Calculated properties

In₄NP₂As(010) slab (space group Cm), film thickness 10.1 Å; r2SCAN; mean nearest-neighbor separation: 2.348 Å; separation of the film's two opposite outermost atomic planes: 9.095 Å; closest atom–atom distance: 2.072 Å
In₂AsSb (space group Pmc2₁); PBEsol; volume per atom: 31 Å^3/atom
Ga₉Sr₅ (space group R3̄m), K-on-Sr substitution (16-fold site), 1/10 substitution; r2SCAN (remark: doubtful); substitutional energy: 1.2 eV
Pd2Co2Ni2Ge3 (space group Amm2); SOGGA; E_f: -0.4 eV per atom
LaCsTe₂(112̄0) slab (space group R3̄m), film thickness 11.7 Å; HSE06; mean nearest-neighbor separation: 3.318 Å; separation of the film's two opposite outermost atomic planes: 10.12 Å; closest atom–atom distance: 3.081 Å
IrB (iridium monoboride), (112̄0)-oriented slab, about 14 Å thick, with nickel in place of the outermost iridium; PBEsol; density of states N(E) averaged over approximately E_F ± 0.2 eV: 0.338 states/eV per atom
hexagonal nickel nitride, P-on-N substitution, 16.7% P doping; r2SCAN; density of states N(E) averaged over approximately E_F ± 0.4 eV: 0.640 states/eV per atom
Sc3Hf5N8 (space group R-3m), neutral Sc vacancy, 32-atom cell; PBEsol; density of states N(E) averaged over approximately E_F ± 0.4 eV: 0.200 states/eV per atom
HfGe₂Si₃N₈ (space group C2/m), neutral N vacancy defect (next to 2 Ge and 2 Si), 56-atom supercell; r2SCAN+SOC; calculated largest eigenvalue gap in the neighborhood of the Fermi level: 1.202 eV; calculated energy of the lowest unoccupied state relative to the highest occupied state: 0.000 eV
In₅Cu₂Au₂Ni₆ (space group P3m1), Fe-on-Ni substitution (site 2 of 6), 1/18 substitution; r2SCAN; density of states N(E) averaged over approximately E_F ± 0.4 eV: 0.551 states/eV per atom; degree of spin polarisation around E_F: -7.01 %; net spin magnetic moment per cell: 3.365 μ_B; largest local spin magnetic moment μ_spin: 3.112 μ_B
Ga₂InAu₄, (101̄1)-oriented slab, ~11 Å thick, indexed on the ordered crystal's axes; PBEsol; a-axis lattice constant: 4.238 Å; b lattice parameter: 18.16 Å; mean nearest-neighbor separation: 2.590 Å; distance between the outermost atomic planes: 9.196 Å
Al₄Cu₂Co, (100)-oriented slab, slab thickness of about 12 Å, indexed in the ordered cell, Al atoms nearest the surface replaced with Sn; r2SCAN; density of states N(E) averaged over approximately E_F ± 0.2 eV: 0.487 states/eV per atom
HfSc₂S₄ (space group Cmmm), neutral interstitial H, 28-atom cell, μ_i = μ_i(pure element); vdW-DF-C09 (remark: doubtful: it includes the strain energy of another functional's geometry); energy of formation: 0.5 eV
Co₇Ge₃(110) slab (space group C2/m), film thickness 14.3 Å; MACE-MPA-0 (machine-learned potential); γ_surf: 2.0 J m-2
Cu₂AsSe₂S(010) slab (space group Cmc2₁), film thickness 3.7 Å; r2SCAN (remark: doubtful); density of states N(E) averaged over approximately E_F ± 0.2 eV: 0.472 states/eV per atom
Zn₄Cd₂SeTe₅ (space group P1), Sb-on-Zn substitution (site 1 of 4), 1/8 substitution; r2SCAN (remark: doubtful: a label or description may not fit the structure that was computed); mean distance between the dopant and its 4 nearest neighbours: 2.981 Å
Al₂Se₂Te (space group I4₁md); PET-OMAD-S+D3(BJ) (machine-learned potential); E_f: -0.6 eV per atom
Al₄AuPd (space group P4/mmm); HSE06 (remark: doubtful: it includes the strain energy of another functional's geometry); E_f: -0.6 eV per atom
MoHf₂Si₂ (space group P4/mbm); r2SCAN+SOC; volume per atom: 17 Å^3/atom
In₃Hf₁₀Sb₃ (space group P6̄2m), neutral interstitial C, 32-atom cell, μ_i = μ_i(pure element); MACE-MPA-0 (machine-learned potential); energy of formation: -2.1 eV
AlNi₃Y₂Si₄ (space group P4̄m2); r2SCAN; density of states N(E) averaged over approximately E_F ± 0.4 eV: 0.297 states/eV per atom
Al₉InSb₁₀ (space group P1); r2SCAN; calculated largest eigenvalue gap in the neighborhood of the Fermi level: 1.400 eV; calculated energy of the lowest unoccupied state relative to the highest occupied state: 1.400 eV
PdNiMn₂ (space group P4/mmm); BEEF-vdW; density of states N(E) averaged over approximately E_F ± 0.4 eV: 0.598 states/eV per atom; degree of spin polarisation around E_F: -43.53 %; largest local spin magnetic moment μ_spin: 3.709 μ_B; magnetocrystalline anisotropy per atom (positive favours an easy axis over an easy plane): -0.015 meV atom⁻¹; K_u: -0.183 MJ/m³; M_orb for the most magnetic atomic species: 0.011 μ_B
AlB2-type magnesium diboride(101̄1) slab, film thickness 8.5 Å; r2SCAN; mean nearest-neighbor separation: 1.927 Å; separation of the film's two opposite outermost atomic planes: 6.744 Å; closest atom–atom distance: 1.630 Å
ZnMgSe₂(010) slab (space group Pmc2₁), film thickness 14.2 Å; r2SCAN; calculated min. direct gap: 2.654 eV
VZr₄C₂N₃ (space group Imm2), neutral Zr vacancy defect (site 3 of 4), 30-atom cell, μ_i = μ_i(pure element); HSE06 (remark: doubtful: it includes the strain energy of another functional's geometry); energy of formation: 4.1 eV
GaAlLi₂TeSe₃ (space group P1); r2SCAN; calculated E_g: 2.7 eV
ZnTe (zinc telluride) (space group P6₄22); r2SCAN; calculated E_g: 1.0 eV [measured: ZnTe (F-43m): band gap 2.26 eV]
NaNiO2 (space group Pmmn), (010) surface, 11.3 Å film; BEEF-vdW (remark: doubtful: it includes the strain energy of another functional's geometry); γ_surf: 0.1 J m-2
Si₈CGe₇ (space group Pm), Ga-on-Si substitution (site 3 of 8), 1/16 substitution; LDA (remark: doubtful: it includes the strain energy of another functional's geometry); substitutional energy: 0.5 eV
CaP₂N₄ (space group Cc), Mo-on-P substitution (site 2 of 2), 1/8 substitution; rev-vdW-DF2; net spin magnetic moment per cell: 1 μ_B
Ga5P2Sb3 (space group Imm2), (100) surface, 8.3 Å film; HSEsol; ionization potential: 5.3 eV